Calculated properties

the NH₂ adsorbate on Mo(321) was studied in optB88-vdW//rev-vdW-DF2 (remark: the same calculation in rev-vdW-DF2 missed its lab check), where its formation energy with NH₃(g) and H₂(g) as reference states equals -1.75 eV.

Within r²SCAN+rVV10, Mg_4 cluster on graphene (lowest heaped or upright form) is found to have a shortest intracluster Mg–Mg distance of 3.05 angstrom, a nearest-neighbour distance to surface C of 3.85 angstrom, a Bader net charge on the supported cluster (positive = electron-deficient) of 0.13 e, a cluster net spin magnetic moment from Hirshfeld analysis of 0.0 μB and an E_adh, frozen free-cluster reference (positive = bound) of 0.39 eV.

Within r²SCAN+rVV10, a free-standing (001) film of 6 cation layers cut from polar orthorhombic (Pca21) HfO2 (polar axis c, with 2 H2O taken up on each face and 1 × (H⁺ taken off on the positive face and H⁺ added on the negative face) per 26 Å² cell) (remark: not checked against measurements; sensitive to the arrangement of H; the k-mesh can miss a band edge) is found to have an ionization potential E_vac − E_VBM at the positively polarized surface of 6.03 eV, an ionisation energy at the polarisation's negative face of 5.27 eV, an E_vac − E_CBM at the positive polar face of 1.40 eV, an electron affinity (EA) on the face with negative polarisation charge of 0.64 eV and a calculated energy band gap (counting any surface states) of 4.63 eV.

the gas-phase dissociative electron attachment e⁻ + Cu(OtBu) → Cu⁻ + OtBu was studied in PBE0-D3(BJ)//ωB97X-D3(BJ) (remark: not checked against measurements), where its thermochemical threshold Eth(0 K) equals 1.33 eV.

Erbium at the indium position in ZB indium phosphide was studied in HSE06 hybrid DFT, where its only stable charge state q equals 0.00 e.

Within PBEsol ΔSCF on r²SCAN+rVV10 geometries, a surface O atom (bonded to H and Si, and to Al of the adsorbate; donating an H bond to O; 0.1 Å below the adsorbate-free surface's top heavy atom) beside intact adsorbed AlMe3 on (0001) face of low quartz (α-SiO₂), terminated by geminal silanols at 9.7 per nm² (coverage 0.70 per nm²) (remark: its lab check passed, but had no case like this) is found to have a binding energy Eb of the oxygen 1s level with respect to the vacuum level of the surface without adsorbates (calibrated to one measured line) of 538.70 eV and an O 1s binding energy shift relative to the substrate peak of 0.72 eV.

A surface Ta atom (bonded to 5 N, and to O of the adsorbate; 0.5 Å below the adsorbate-free surface's top heavy atom) beside reacted acetic acid (split into C2H3O (on Ta) and OH (on Ta)) on structurally distorted (100)-oriented cubic TaN with a bare surface (coverage 0.65 per nm²) was studied in r²SCAN ΔSCF on r²SCAN+rVV10 geometries (remark: its lab check passed, but had no case like this; the thin slab distorts; the surface is metastable, as it has a lower form; the slab is probably too thin, so it may be 0.4 eV off; other products may be lower), where its Ta 4f7/2 binding energy shift relative to the substrate peak equals 0.42 eV, its initial-state contribution to the Ta 4f7/2 core-level shift relative to the substrate peak equals 0.31 eV and its core-hole screening contribution to the Ta 4f7/2 BE shift relative to the substrate signal equals 0.11 eV.

The hydrogen–zinc complex (Hᵢ–Zn_In) in bixbyite indium oxide (charge 0, on the In site with 6 O at 2.13 to 2.23 Å, atom: Zn with 6 O at 2.06 to 2.38 Å, part of the defect) was studied in PBEsol ΔSCF on r²SCAN geometries (remark: such values missed their lab check, which had only other elements), where its Zn 2p BE shift referenced to the zinc-on-indium defect with charge -1 equals 0.69 eV.

Within HSE06 (relaxed in HSE06), the F dopant at the O site of amorphous In-Ga-O with cation ratio In:Ga = 3:1 (at an O site originally bonded to Ga at 1.82 Å, In at 2.23 Å, In at 2.24 Å) (remark: a learned potential made the glass; not checked against measurements; one site in one model) is found to have a ΔE for filling V_O with ½F₂ (q = 0 → +1, EF = E_CBM, negative if favorable) of -4.47 eV and a ΔE for filling V_O with ½F₂ (q = +2 → +1, EF = E_CBM, negative if favorable) of -4.64 eV.

The reaction RuCpEt(CO)2 → Ru(C5H5)(CO)2* + Et* (RuCpEt(CO)2 = dicarbonyl(cyclopentadienyl)(ethyl)ruthenium) on bare TiSi₂(001) in the C54 phase (1.57 nm² cell) was studied in r²SCAN+rVV10 (remark: this method missed its lab check on barriers; a higher saddle may lie on the way; includes a rearrangement of the surface; the adsorbed molecule has a nearly broken bond; the slab has a lower form), where its ΔE‡ (from the adsorbed state) equals 1.37 eV.

the gas-phase diatomic BiI dissociating to Bi + I was studied in ωB97M-V//ωB97X-D3(BJ) (remark: not checked against measurements), where its BDE at 0 K equals 2.06 eV.

the gas-phase dissociation Zn(NHMe) → Zn + NHMe was studied in PBE0-D3(BJ)//ωB97X-D3(BJ) (remark: not checked against measurements), where its BDE at 0 K equals 0.65 eV.

Copper at the silicon position in sinoite (disilicon dinitride oxide) (charge 0, spin 3/2, about C1 symmetry, nucleus: Si with 1 O at 1.62 Å and 3 N at 1.71 to 1.73 Å, 3.16 Å from the atom with the most spin) was studied in r²SCAN on HSE06 geometries (remark: the isotropic part lacks core polarization), where its A_iso(²⁹Si) equals 6.90 MHz and its ²⁹Si anisotropic hyperfine parameter b (with A∥ = a + 2b) equals -0.37 MHz.

Within r2SCAN meta-GGA, wurtzite Al0.83Sc0.17N with Y on 16.7% of the cation sites (stress-free, one quasi-random Al32Sc8Y8N48 cell, single domain) (remark: not checked against measurements) is found to have a stiffness coefficient C11 of 276 GPa, a stiffness coefficient C12 of 141 GPa, a stiffness coefficient C13 of 123 GPa, a stiffness coefficient C33 of 225 GPa and a stiffness coefficient C44 of 89 GPa.

Within r²SCAN with semicore states, an O atom (bonded to 2 Ga and 2 Zn at 1.87 to 2.27 Å) in low-density non-crystalline InGaZnO₄ (mass density 5.24 g/cm³) (defect-free, quenched sample 6) (remark: such values missed their lab check; a learned potential made the glass) is found to have a ¹⁷O quadrupole coupling C_Q (eQV_zz/h) of 4.58 MHz.

When PdO (P42/mmc) is measured, the volume is 12.23 Å³/atom (diffraction). Within rev-vdW-DF2, palladinite (palladium oxide) is found to have a cell volume per atom of 12.7 Å³/atom.